At the derived from a Pourbaix diagram (r2SCAN, with tabulated energies of ions and oxides) level, CuMo6S8 (R-3) shows a largest driving force per Mo atom to decompose in water at pH 0 from −0.2 to 0.2 V of 0.63 eV.
At the r²SCAN level, Hf2NiPt (P21/m, no. 11) (NM calculation) shows a cohesive energy of 6.58 eV/atom and a states at Fermi level of 0.705 per eV per atom.
At the r2SCAN+rVV10 level, FMn3P3Sr2 (P4/nmm, no. 129) shows a density of 4.44 g/cm³ and a cohesive energy of 4.44 eV/atom.
According to r²SCAN, AlF3 (P213) has a formation energy of -3.74 eV/atom. Measurements on AlF3 (R-3c) find a formation enthalpy of -1510 kJ/mol (298 K).
According to HSE, cubic BiNa3 has a computed band gap of 0.20 eV. Experiment gives BiNa3 (bilayer (two triple layers), (001) oriented, P63/mmc) a band gap of 0.41 eV (few layers, film, 2 layers, 5 K, scanning tunnelling spectroscopy).
At the r2SCAN+U level, Sr2CrRuO6 (Cmc21) shows a volume of 12.4 Å³/atom.
At the the RPA on formation and cohesion (on PBEsol's orbitals) level, ZrPtGe (F-43m) (remark: from hcp Zr) shows a formation energy by the RPA of -1.04 eV per atom.
At the optB86b-vdW level, AuI4Rb (P21/c, no. 14) shows a magnetic moment of 0.00 μB/atom.
According to r2SCANh, Bi2BrO4Tl (P4/mmm, no. 123) has a computed least direct gap of 3.09 eV.
At the GGA-PBE level, CsF6Nb (Fm-3m, no. 225) shows a density of 2.30 g/cm³, an energy above competing phases of -200 meV/atom and a cohesive energy of 5.03 eV/atom.
According to GGA-PBE, LaNi2Zn (R-3m, no. 166) has a magnetic moment of 0.00 μB/atom.
According to r2SCAN+rVV10, LaPdSi3 (I4mm) has a magnetic moment of 0.00 μB/atom.
At the r²SCAN level, Li2LuO4Sc (P2/c, no. 13) shows a density of 5.65 g/cm³, an energy above competing phases of 11 meV/atom and a cohesive energy of 6.06 eV/atom.
According to r²SCAN, As3KZn4 (Cmcm, no. 63) has a computed band gap of 0.30 eV.
At the r2SCAN+rVV10 level, F6IrNO2 (P2/m, no. 10) shows a largest atomic moment of 0.88 μB, a magnetisation of 0.00 T and a lead of parallel spins over the best other order of -2 meV per magnetic atom.
According to GGA-PBE, CaSe4Y2 (I-42d, no. 122) has a shear modulus of 29 GPa and a Young's modulus of 74 GPa.